Q: What does MACE-MPA-0 (machine-learned potential) give for orthorhombic Sc$_{3}$Al$_{2}$N$_{5}$ [Immm]?
A: The V/N is 10.3 Å³/atom.

Task: estimate the hybrid DFT (HSE06) result for orthorhombic HfTi$_{3}$O$_{8}$ [Immm] (biaxially strained by +2.25% in the (001) plane, cell otherwise fixed).
Answer: calculated band gap 3.38 eV

Task: estimate the DFT (PBEsol) result for Ag2CoSn [Pm].
Answer: average of the 12 shortest interatomic distances from the Co site 2.828 Å

Q: What does DFT (r2SCAN) give for tetragonal Nb$_{3}$P [I$\bar{4}$2m] (external pressure of 20 GPa)?
A: The V/N is 15.1 Å³/atom.

Task: estimate the MACE-MPA-0 (machine-learned potential) result for rhombohedral Mo$_{2}$CoNiSi$_{2}$ [R$\bar{3}$m] (biaxially strained by +2% in the (0001) plane) (remark: doubtful: it relaxed to a cell whose proportions differ from the given one's by over 8%).
Answer: V/N 14.5 Å³/atom

Task: estimate the rev-vdW-DF2 result for orthorhombic Ta$_{5}$TiC$_{6}$ [Pmmm] (remark: doubtful: it includes the strain energy of another functional's geometry).
Answer: heat of formation -0.76 eV per atom

Q: What does WC give for infinite-layer CaCuO$_{2}$?
A: The V/N is 11.6 Å³/atom.

Task: estimate the SevenNet-l3i5 (machine-learned potential) result for SrCd [Pm-3m].
Answer: bulk modulus B 23 GPa

When Mg (P63/mmc) is measured, the bulk modulus is 32.5 GPa (hcp, powder, 300 K, in situ X-ray diffraction under pressure).
Task: estimate the PET-OMat-S (machine-learned potential) result for hcp magnesium.
Answer: bulk modulus B 31 GPa

Task: estimate the DFT (PBEsol) result for LiKCs2Cl4 [P4mm].
Answer: heat of formation -1.94 eV per atom

Experimentally, unstrained CaZn2Sb2 (P-3m1) has a volume of 25.50 Å³/atom (diffraction).
Q: What does DFT-LDA give for trigonal CaZn$_{2}$Sb$_{2}$ [P$\bar{3}$m1] (biaxially strained by -1.5% in the (0001) plane)?
A: The V/N is 23.5 Å³/atom.

Task: estimate the rVV10+U result for trigonal Sr$_{2}$SnMnO$_{6}$ [P$\bar{3}$m1] (remark: not the ground state).
Answer: electron band mass 1.37 m0

Q: What does MACE-MPA-0 (machine-learned potential) give for LaLuO3 [P21/m]?
A: The lowest zone-center optical phonon frequency (negative if imaginary) is 72.77 cm-1.

Q: What does hybrid DFT (HSE06) give for hexagonal LaYH$_{6}$O$_{6}$ [P$\bar{6}$]?
A: The calculated band gap is 5.60 eV.

Q: What does SevenNet-0 (machine-learned potential) give for monoclinic RuNiGe$_{2}$ [P2$_{1}$]?
A: The G$_{VRH}$ is 13.88 GPa, the Young's modulus (Voigt–Reuss–Hill average) is 40.24 GPa, the Poisson's ratio (Voigt–Reuss–Hill average) is 0.450, the longitudinal sound speed in the polycrystalline material is 4.087 km/s, the shear sound speed (polycrystalline) is 1.238 km/s and the θ$_{D}$ from the mean sound velocity is 174.3 K.

Q: What does DFT (r2SCAN) give for tetragonal SrZnSn$_{2}$O$_{6}$ [P4/mmm]?
A: The calculated E$_{g}$^dir is 1.642 eV.